Simulation summary

When WTi3Si4 in Pmm2, no. 25 (-1.5% uniaxial strain along [001]) is calculated with PET-MAD-S 1.6 (machine-learned potential), the mean atomic volume is 14.6 Å^3/atom. When MoReS4 in Pm is calculated with PBE+D3(BJ), the mean atomic volume is 17.0 Å^3/atom. When ordered GaP0.25As0.75 in P3m1, no. 156 is calculated with GGA-PBEsol, the mean atomic volume is 22.0 Å^3/atom. We ran SevenNet-0 (machine-learned potential) on LuGa3O6 in Cm, no. 8 (+2.4% biaxial strain in the (010) plane) and found that its mean atomic volume is 12.5 Å^3/atom. We ran MACE-MPA-0 (machine-learned potential) on NbMoCo4 in F-43m, no. 216 (+2% uniaxial strain along [111]) and found that its mean atomic volume is 12.5 Å^3/atom. We ran GGA-PBE on YSc6N7 in C2/m, no. 12 (-2% biaxial strain in the (010) plane) and found that its mean atomic volume is 11.6 Å^3/atom. When B2 BeNi (+0.8% biaxial strain in the (001) plane) is calculated with LAK, the mean atomic volume is 9.0 Å^3/atom. We ran SevenNet-0 (machine-learned potential) on ordered Hf0.25Ti0.75N in Cmmm, no. 65 and found that its mean atomic volume is 10.2 Å^3/atom. When NbSnBi in Cc, no. 9 is calculated with PET-OMat-S (machine-learned potential), the mean atomic volume is 23.9 Å^3/atom. When ordered In0.2Al0.8P in R3m, no. 160 (-2% uniaxial strain along [0001]) is calculated with SCAN, the mean atomic volume is 21.1 Å^3/atom. When NbMoS4 in P-3m1, no. 164 (-1.6% biaxial strain in the (0001) plane) is calculated with PBE+D3(BJ), the mean atomic volume is 17.5 Å^3/atom. We ran MACE-MPA-0 (machine-learned potential) on HfRu2IrO8 in Pmmm, no. 47 (+1.5% biaxial strain in the (100) plane) and found that its mean atomic volume is 11.7 Å^3/atom. We ran r²SCAN on Pb2NbZrO6 in P4/mmm, no. 123 and found that its mean atomic volume is 13.9 Å^3/atom. When ordered Mg0.5Cd0.5O in R-3m, no. 166 is calculated with r²SCAN, the mean atomic volume is 11.2 Å^3/atom. As measured, unstrained PbTiO3 (P4mm) has a volume of 12.66 Å³/atom (90 K, diffraction). When macedonite (PbTiO3) (+3.6% biaxial strain in the (100) plane) is calculated with GGA-PBEsol, the mean atomic volume is 13.2 Å^3/atom. When ordered Sr0.5Ca0.5Au2As2 in C2/m, no. 12 is calculated with GGA-PBE, the mean atomic volume is 22.6 Å^3/atom. When HfTiN2 in Pmmn is calculated with GGA-PBE, the mean atomic volume is 10.7 Å^3/atom. We ran GGA-PBE on PbBaZr2O6 in P4/mmm, no. 123 (-2% uniaxial strain along [100]) and found that its mean atomic volume is 14.8 Å^3/atom. When SrInAs in P3m1, no. 156 is calculated with SevenNet-0+D3(BJ) (machine-learned potential), the mean atomic volume is 29.0 Å^3/atom. Experiment gives CsAu (Pm-3m) a volume of 38.71 Å³/atom (diffraction). When CsAu in Pm-3m, no. 221 is calculated with PBE+D3(BJ), the mean atomic volume is 38.3 Å^3/atom. When ordered Zr2In0.5Al0.5C in P-6m2, no. 187 is calculated with GGA-PBE, the mean atomic volume is 18.0 Å^3/atom. When ordered SnZr0.5Hf0.5O3 in P4/mmm, no. 123 is calculated with MACE-MPA-0 (machine-learned potential), the mean atomic volume is 14.5 Å^3/atom. Experiment gives NaS (R-3m) a volume of 26.23 Å³/atom (diffraction). When β-NaS is calculated with r²SCAN, the mean atomic volume is 21.8 Å^3/atom. In the lab, Cd2As2O7 (C2/m) shows a volume of 13.55 Å³/atom (293 K, diffraction). When thortveitite-type Cd2As2O7 is calculated with MACE-MPA-0+D3(BJ) (machine-learned potential), the mean atomic volume is 14.2 Å^3/atom.